Computed values

La2Sn3O9 (No. 194) | hybrid DFT (HSE06) | volume 15 A^3/atom
Hf14Al28C35O (R3), no spin | DFT (r2SCAN) | volume 12 A^3/atom
Co12Al36C (No. 8), no spin | DFT (r2SCAN) | volume 14 A^3/atom
SrFeSbO5 (No. 15) | DFT (r2SCAN) | volume 14 A^3/atom
Ca4Ta6O19 (No. 197) | r2SCANh | volume 14 A^3/atom
CuGeSiP3 (Cm) | DFT (LDA) | volume 18 A^3/atom
Y8MnSc23O48 (No. 1) | DFT (r2SCAN) | volume 13 A^3/atom
rutile germanium dioxide | DFT (LDA) | volume 9 A^3/atom; vs measured: volume = 9.26 Å³/atom (diffraction)
Zr2GeSiTe2 (P-4m2) | r2SCAN+rVV10 | volume 23 A^3/atom
Mn6AlGe (No. 123), no spin | DFT (r2SCAN) | volume 11 A^3/atom
β-gallium oxide | PBE0 | volume 11 A^3/atom; vs measured: volume = 10.44 Å³/atom (273 K, diffraction)
cubic potassium niobate | r2SCANh | volume 13 A^3/atom; vs measured: KNbO3 (P4mm): volume = 12.98 Å³/atom (diffraction)
Ni3Sn4 (C2/m) | DFT (r2SCAN) | volume 18 A^3/atom; vs measured: volume = 17.86 Å³/atom (diffraction)
HgSnSbP (No. 9) | r2SCAN+rVV10 | volume 29 A^3/atom
Ti6O2N (No. 162) | DFT (r2SCAN) | volume 12 A^3/atom
NbNiAs (No. 62) | DFT-PBEsol | volume 14 A^3/atom
BaCaPb (Pnma) | DFT (r2SCAN) | volume 39 A^3/atom
DyAl2Si2 (No. 164) | DFT (r2SCAN) | volume 20 A^3/atom; vs measured: volume = 19.93 Å³/atom (diffraction)
LuAg4 (No. 87) | DFT (r2SCAN) | volume 19 A^3/atom; vs measured: volume = 18.50 Å³/atom (diffraction)
RhGe15Te8Se8 (No. 1) | DFT (r2SCAN) | volume 25 A^3/atom
Zr6CoSn2 (P-62m) | DFT (r2SCAN) | volume 21 A^3/atom
Sr3Bi4Cu2O12 (P1), no spin | DFT (r2SCAN) | volume 15 A^3/atom
NaBa4CuO4(CO3)2 (No. 121) | hybrid DFT (HSE06) | volume 15 A^3/atom
CsCdP (No. 129) | DFT (r2SCAN) | volume 30 A^3/atom
Hg2Nb2O7 (Fd-3m) | DFT (r2SCAN) | volume 13 A^3/atom
MnPt5Ga (No. 123) | DFT (r2SCAN) | volume 16 A^3/atom
YNiGa2 (No. 63) | DFT (r2SCAN) | volume 17 A^3/atom; vs measured: volume = 17.18 Å³/atom (diffraction)
rock-salt zirconium monoboride, no spin | DFT (r2SCAN) | volume 15 A^3/atom
Sc2CoAgSn2 (No. 11) | r2SCAN+rVV10 | volume 20 A^3/atom
HfZrP (No. 62) | DFT (r2SCAN) | volume 18 A^3/atom
LiIr (No. 187) | DFT (r2SCAN) | volume 13 A^3/atom; vs measured: volume = 13.36 Å³/atom (diffraction)
Ta2ReSeS5 (Cm) | DFT (r2SCAN) | volume 20 A^3/atom